First-principles data

Q: What does LDA give for a (100)-oriented FeVSi2 surface (space group P21, monoclinic) (d_slab = 9.1 Å) (remark: doubtful)?
A: The work function φ is 4.00 eV.

Q: What does PBE give for a (100) film of AuAl (approx. thickness 13 Å, Pb instead of the outermost Al)?
A: The work function φ is 3.98 eV.

Task: estimate the rev-vdW-DF2 result for a (101) film of lithium magnesium nitride (LiMgN) (approx. thickness 12 Å, K instead of the outermost Li).
Answer: work function φ 2.04 eV

Q: What does PBEsol give for a (001)-oriented BaNi2As2 surface (space group C2/m, monoclinic) (d_slab = 3.9 Å)?
A: The work function φ is 4.43 eV.

Q: What does PBEsol give for the (10-10) surface of TaNbN2 (space group P-3m1) (10.1 Å film)?
A: The work function φ is 3.29 eV.

Task: estimate the PBE result for a (010)-oriented beta-tungsten diphosphide surface (d_slab = 22.3 Å).
Answer: work function φ 4.94 eV

Q: What does PBE give for a (110)-oriented RuNiAl2 surface (space group P4/mmm, tetragonal) (d_slab = 10.5 Å)?
A: The work function φ is 4.78 eV.

Task: estimate the optB86b-vdW result for a (001)-oriented LiAg2 surface (space group P2/m, monoclinic) (d_slab = 20.2 Å).
Answer: work function φ 3.55 eV

Q: What does PBEsol give for Sb incorporated on the Se sublattice (SbSe) (next to 2 Mo and 1 W) in a sheet of W2MoS4Se2 (substituted fraction x = 1/6) (remark: doubtful)?
A: The work function φ is 5.71 eV.

Q: What does PBEsol give for a (11-20)-oriented CoNiAs2 surface (space group P-3m1, trigonal) (d_slab = 7.2 Å)?
A: The work function φ is 5.03 eV.

Task: estimate the vdW-DF-cx result for the (001) surface of Zr2N (space group P42/mnm) (6.6 Å film).
Answer: work function φ 3.19 eV

Q: What does r2SCAN give for the (110) facet of nickel disilicide (NiSi2) (space group Fm-3m, cubic) (d_slab = 9.6 Å)?
A: The work function φ is 4.82 eV.
Experiment gives NiSi2 (Fm-3m) a work function of 5.03 eV.

Q: What does PBEsol give for a (010)-oriented ordered PtS0.5Te0.5 surface (space group P21/m, monoclinic) (d_slab = 5.7 Å)?
A: The work function φ is 4.94 eV.

Task: estimate the r2SCAN+rVV10 result for a (11-20)-oriented PtNiAl3 surface (space group P3m1, trigonal) (d_slab = 6.2 Å).
Answer: work function φ 4.76 eV

Task: estimate the PBE result for a (010)-oriented Sc2Pt3Si2 surface (space group Pbam, orthorhombic) (d_slab = 13.0 Å).
Answer: work function φ 3.37 eV

Task: estimate the PBE result for a (100)-oriented MnP-type zirconium monotelluride surface (d_slab = 11.1 Å).
Answer: work function φ 4.56 eV

Q: What does PBEsol give for the (0001) surface of W4Mo (space group R-3m) (9.1 Å film)?
A: The work function φ is 4.25 eV.

Task: estimate the PBEsol result for a (010)-oriented Cu2NiSn surface (space group P21/m, monoclinic) (d_slab = 4.3 Å).
Answer: work function φ 4.62 eV

Task: estimate the PBEsol result for a (010) film of AuCuSn2 (~11 Å thick ({0001} of the parent hexagonal lattice), outermost Sn replaced by In).
Answer: work function φ 4.16 eV

Task: estimate the r2SCAN result for a sheet of 3R-niobium diselenide (space group R3m, rhombohedral) (2 monolayers).
Answer: work function φ 5.71 eV
In the lab, NbSe2 (P63/mmc) shows a work function of 5.9 eV.

Q: What does PBE give for the (11-20) facet of molybdenum mononitride (MoN) (space group P63/mmc, hexagonal) (d_slab = 7.2 Å)?
A: The work function φ is 4.23 eV.
When MoN (phase not stated) is measured, the work function is 5.33 eV (capacitor top electrode material).

Task: estimate the optB88-vdW result for a (110)-oriented GeAlAsSe surface (space group P4/mmm, tetragonal) (d_slab = 10.9 Å).
Answer: work function φ 4.35 eV

Q: What does PBE give for the (10-10) surface of TiPdGe (space group P-62m) (7.6 Å film)?
A: The work function φ is 4.24 eV.

Q: What does r2SCAN give for a (100)-oriented NbTiO4 surface (space group I-4m2, tetragonal) (d_slab = 7.8 Å)?
A: The work function φ is 3.77 eV.

Task: estimate the LDA result for a sheet of NbSSe (space group P63mc) (3 layers) (remark: doubtful).
Answer: work function φ 5.96 eV

Q: What does PBE give for a (11-20) film of Rh (about 8 Å thick, with Pd for the outermost Rh)?
A: The work function φ is 4.77 eV.

Task: estimate the PBEsol result for a (001)-oriented CaAgZn surface (space group C2/m, monoclinic) (d_slab = 15.9 Å).
Answer: work function φ 2.97 eV

Task: estimate the PBE+D3(BJ) result for the (11-20) facet of pilsenite (Bi4Te3) (space group R-3m, rhombohedral) (d_slab = 6.7 Å).
Answer: work function φ 4.41 eV

Task: estimate the PBEsol result for a (010)-oriented LiBi2 surface (space group Cmcm, orthorhombic) (d_slab = 7.6 Å).
Answer: work function φ 4.10 eV

Q: What does LDA give for a sheet of Hf2S2SeTe (space group Pm, monoclinic) (layer count 1) (remark: doubtful)?
A: The work function φ is 5.11 eV.

Task: estimate the LDA result for the (10-10) facet of tungsten mononitride (WN) (space group P63mc, hexagonal) (d_slab = 7.5 Å).
Answer: work function φ 4.64 eV
Measurements on WN (phase not stated) find a work function of 5 eV (capacitor top electrode material).

Q: What does PBEsol give for a (11-20) film of AsP (approx. thickness 9 Å, Ge instead of the outermost As)?
A: The work function φ is 4.81 eV.